Formula & Space group & System & Method & Remark & Result & observed \\
\hline
Cd1 Mg4 O6 Zn1 & P$\bar{3}$m1 & -2% uniaxial strain parallel to [11$\bar{2}$0] & GGA-PBEsol & - & a 3.037 Å; lattice constant c 15.09 Å; calculated density 5.180 g/cm3; mean nearest-neighbour distance 2.114 Å; shortest O–neighbor distance in the first coordination shell 2.082 Å; longest O–neighbour distance in the first coordination sphere 2.329 Å & - \\
RbGeBr3 & Pm-3m & at 2 GPa & r²SCAN & - & mean atomic volume 30.9 A^3/atom & RbGeBr3 (Pna21) at ambient pressure: volume = 34.80 Å³/atom (diffraction) \\
Al1 Bi1 O6 Pb2 & Fm$\bar{3}$m & P = 12 GPa & GGA-PBEsol & - & electron band mass 0.26 m_0 & - \\
Mo3 S4 Se4 W1 & Pm & ε$_{biax}$ = -1% in the (001) plane & PBE+D3(BJ) & - & mean atomic volume 18.3 A^3/atom & - \\
beta-GeBr$_{4}$ & - & ε$_{biax}$ = +3% in the (001) plane & CHGNet 0.3.0+D3(BJ) (machine-learned potential) & - & strain energy per atom 1.796 meV/atom; mean in-plane stress (negative in compression) 0.261 GPa & - \\
ScTaSiGe & Pmc21 & - & GGA-PBEsol & - & density of states within about 0.2 eV of the Fermi energy 0.239 states/eV per atom & - \\
D019 Ti3Ga & P63/mmc & - & rev-vdW-DF2 & - & mean atomic volume 16.1 A^3/atom & volume = 16.54 Å³/atom (diffraction) \\
F4 I1 P1 & P4/nmm & - & LDA & - & computed direct band gap 2.100 eV & - \\
K2BiAsSnS6 & P3 & +3% biaxial strain in the (0001) plane, other dimensions held & r²SCAN & - & electron band mass 0.69 m_0 & - \\
C4 Nb3 Ta2 Ti3 & P3m1 & ε$_{biax}$ = +3.6% in the (0001) plane & TPSS & - & computed energy band gap 0.00 eV & - \\
Nb1 O8 Ti2 V1 & Immm & ε$_{biax}$ = -2.4% in the (010) plane & GGA-PBEsol & - & longest Ti–neighbour distance in the first coordination sphere 1.959 Å; out-of-plane strain ε$_{⊥}$ for the (010) orientation 0.871 % & - \\
Na1 Pb3 & Pm$\bar{3}$m & - & LDA & doubtful: the k-mesh, or the interpolation on it, may be too coarse & density of states within about 0.2 eV of the Fermi energy 0.500 states/eV per atom & - \\
CdFeC2O6 & R-3 & - & mBJ & doubtful & electron band mass 4.79 m_0 & - \\
BiSbSe3 & - & sheet & HSE06@PBE & - & computed energy band gap 1.15 eV & - \\
Sb2 Se2 Sn1 Te2 & R$\bar{3}$m & ε$_{biax}$ = +1.6% in the (0001) plane & LDA & doubtful & strain energy per atom 3.046 meV/atom & - \\
ordered W$_{0.75}$Mo$_{0.25}$Se$_{2}$ & Imm2 & - & rev-vdW-DF2 & doubtful & electron band mass 0.57 m_0 & - \\
Co1 Pd1 Pt2 Si4 & Pm & ε$_{biax}$ = +1% in the (100) plane & PET-OMat-S (machine-learned potential) & - & strain energy per atom 2.119 meV/atom; mean in-plane stress (negative in compression) 2.379 GPa & - \\
Ag1 Al1 & P$\bar{6}$m2 & ε$_{biax}$ = +2% in the (0001) plane & TPSS & - & density of states within about 0.2 eV of the Fermi energy 0.260 states/eV per atom; ⟨v$_{F}$⟩ 9.797 10⁵ m/s; strain energy per atom 6.397 meV/atom; mean in-plane stress (negative in compression) 2.867 GPa & - \\
MoSSe & P-6m2 & +1% uniaxial strain along [0001], other dimensions held & PBE0@PBE & - & computed energy band gap 1.92 eV & MoSSe (P3m1): optical gap = 1.78 eV (film, 1 layer, 0 K, photoluminescence of the neutral exciton) \\
N4 Si2 Ti1 & Cc & lattice parameters set to GeSi$_{2}$N$_{4}$ values & GGA-PBEsol & - & computed energy band gap 1.96 eV & - \\
B1 C1 O1 Sc1 & - & isolated sheet, lattice parameters set to InBCO values & GGA-PBEsol & doubtful & EA 4.31 eV & - \\
ordered Cd$_{0.5}$Zn$_{0.5}$Te & I$\bar{4}$2d & - & PET-MAD-S 1.6 (machine-learned potential) & - & G$_{H}$ 17.71 GPa; Hill-averaged Young's modulus 46.63 GPa; ΔE (vs. P3m1 phase) -22.88 meV/atom; ν (Hill average) 0.316; longitudinal sound velocity v$_{l}$ (polycrystalline) 3.408 km/s; transverse sound velocity v$_{t}$ of the polycrystalline aggregate 1.767 km/s & - \\
h-BN & P63/mmc & +2.4% biaxial strain in the (0001) plane, other dimensions held & r²SCAN & doubtful & hole conductivity effective mass (directional harmonic mean) 1.013 m_0 & - \\
Cu & Im-3m & - & SevenNet-l3i5 (machine-learned potential) & - & mean atomic volume 11.9 A^3/atom & Cu (Fm-3m): volume = 11.58 Å³/atom (diffraction) \\